First-principles data

Compound  Symmetry  System  Theory  Result  expt.
defect pyrochlore AgSbO3  -  -  r2SCAN+rVV10  density 6.85 g/cm³; energy above competing phases -49 meV/atom; cohesive energy 4.10 eV/atom  -
LuCoRh2B2  Cmmm  -  r2SCAN+rVV10  highest plasma frequency of any direction 6.13 eV; difference between the highest and the lowest plasma frequency 3.44 eV  -
RhPS  #198  -  r2SCAN+rVV10  formation energy -0.87 eV per atom  -
ReTe2  #216  -  HSE06  calculated least direct gap 1.02 eV; calculated band gap with spin-orbit coupling 0.31 eV  -
SrLiH2Cl  #99  -  r2SCAN  net magnetic moment 0.00 μB per atom  -
Sc2HgS4  #227  temperature: 300, grain: 50  Boltzmann equation in PET-MAD, on a structure that the potential relaxed and DFT didn't  mean lattice thermal conductivity at 300 K by the Boltzmann equation in a learned potential 2.17 W/(m K); lattice thermal conductivity in its best direction at 300 K by the Boltzmann equation in a learned potential 2.17 W/(m K); lattice thermal conductivity in its worst direction at 300 K by the Boltzmann equation in a learned potential 2.17 W/(m K); ratio of the best direction's lattice thermal conductivity to the worst's at 300 K by the Boltzmann equation in a learned potential 1.00; mean lattice thermal conductivity with one isotope of each element at 300 K by the Boltzmann equation in a learned potential 2.17 W/(m K); mean width of the phonons, as a share of their frequency, at 300 K by the Boltzmann equation in a learned potential 2.3 %  -
Li2Ni2IrSi  P-3m1  -  PBE  formation energy -0.37 eV per atom  -
NbBaO2N  #26  -  r2SCAN+rVV10  static dielectric constant 36.1  -
Al4Ni2Li  #123  -  r2SCAN  formation energy -0.48 eV per atom  -
Au2Pd  #71  -  r2SCAN with the coupling to phonons  Sommerfeld coefficient γ in r2SCAN 2.30 mJ/(mol K²)  -
Pb2Si2PoO8  #166  -  HSE06  calculated least direct gap 3.47 eV  -
NdTaO4  Cmc21  -  r2SCAN  electronic permittivity 4.63; lowest optical vibration at Γ 61 cm⁻¹; highest vibration at Γ, with the longitudinal shift 855 cm⁻¹; mean frequency of the polar vibrations 103 cm⁻¹  NdTaO4 (M-type fergusonite, I2/a, C2/c): electronic permittivity 4.57 (ceramic, 300 K, infrared reflectivity fit)